First-principles data

rMS-RPBEl predicts that LaTlSSe (R3m, rhombohedral) (remark: doubtful: it includes the strain energy of another functional's geometry) has a formation energy of -1.5 eV per atom.
HISS gives the (100) surface plane of Au₂SnBi (Pmmn, orthorhombic) (8.8 Å film) a calculated energy gap of 0.0 eV.
DFT-r2SCAN predicts that the (100) surface plane of ordered Zr₁.₅Ti₀.₅MoN₃ (C2/m, monoclinic) (15.5 Å film) has an avg. NN distance rNN of 2.152 Å, a geometric slab thickness excluding atomic radii of 14.22 Å and a closest atom–atom distance of 2.114 Å.
DFT-PBEsol gives a neutral vacant silicon site in Ge₁₁Si (C2, monoclinic) (48-atom cell, Si-rich) (remark: doubtful) a defect formation energy of 1.9 eV.
DFT-PBEsol predicts that ordered Ge₁.₅Si₁.₅C (Pm, monoclinic) has a density of states N(E) averaged over approximately EF ± 0.4 eV of 0.200 states/eV per atom.
SevenNet-0 (machine-learned potential) predicts that a neutral Cs vacancy (10-fold site) in Cs3GeF7 (P4/mbm) (44-atom cell, from the pure elements) has a defect formation energy of 4.1 eV.
DFT-r2SCAN predicts that the (100) surface plane of α-HoSF (5.6 Å film) (remark: doubtful: the cell isn't fully relaxed) has a maximum spin magnetic moment on a single atom of 3.918 Bohr magnetons.
DFT-r2SCAN predicts that oxygen on the nitrogen site (site 1 of 2) in Mn₄ZnN₃ (P6₃/mmc, hexagonal) (16.7% O) has a density of states N(E) averaged over approximately EF ± 0.4 eV of 0.487 states/eV per atom, a spin polarization ratio near the Fermi energy of 15.22 %, a net spin magnetisation per cell of 29.59 Bohr magnetons and a maximum spin magnetic moment on a single atom of 3.748 Bohr magnetons.
DFT-PBEsol gives TaSb (P2₁3, cubic) an atomic volume of 19 Å^3/atom.
PET-OMAD-S (machine-learned potential) predicts that a neutral Ta vacancy (11-fold site) in Ta6Ga5 (P63/mmc) (44-atom cell, Ta-rich) has a defect formation energy of 2.1 eV.
DFT-r2SCAN gives ScMnGe (P4/nmm, tetragonal) a density of states N(E) averaged over approximately EF ± 0.4 eV of 0.522 states/eV per atom, a spin polarization ratio near the Fermi energy of -28.91 % and a maximum spin magnetic moment on a single atom of 3.889 Bohr magnetons.
PET-OMAD-S (machine-learned potential) gives Ta₃W₂Al₆ (Cmmm, orthorhombic) a maximum zone-centre vibrational frequency of the computational cell of 408.2 cm⁻¹.
DFT-PBEsol gives α-CuInSe₂ a Voigt–Reuss–Hill shear modulus of 22.77 GPa, a Hill-averaged Young's modulus of 60.99 GPa, a c11 of 81.07 GPa, a c12 of 54.15 GPa, a c13 of 54.31 GPa and a c33 of 81.87 GPa. Experimentally, it has a shear modulus of 21.81 GPa (polycrystal, 295 K, from pulse-echo speeds of sound) and a Young's modulus of 68.8 GPa (chalcopyrite, ultrasound).
PBEsol+DMFT predicts that Au substituting for Si in Mn3Si (Fm-3m) (1 in 8) has a largest persistent d-electron local moment in the paramagnet of 2.229 Bohr magnetons and a largest instantaneous d-shell moment m_inst of 2.730 Bohr magnetons.
DFT-PBEsol predicts that Ag2CdGeSeTe3 (Cm) has a Voigt–Reuss–Hill shear modulus of 14.62 GPa, a Hill-averaged Young's modulus of 39.81 GPa, a ν (Hill average) of 0.361, an isotropic aggregate VP of 3.336 km s⁻¹, a transverse elastic wave velocity in the polycrystal of 1.555 km s⁻¹ and a Debye temperature ΘD from the average sound velocity of 168.5 K.
DFT-r2SCAN predicts that palladium on the titanium site in Ti₂InN MAX phase (1 in 16) has an energy of substitution of 2.1 eV.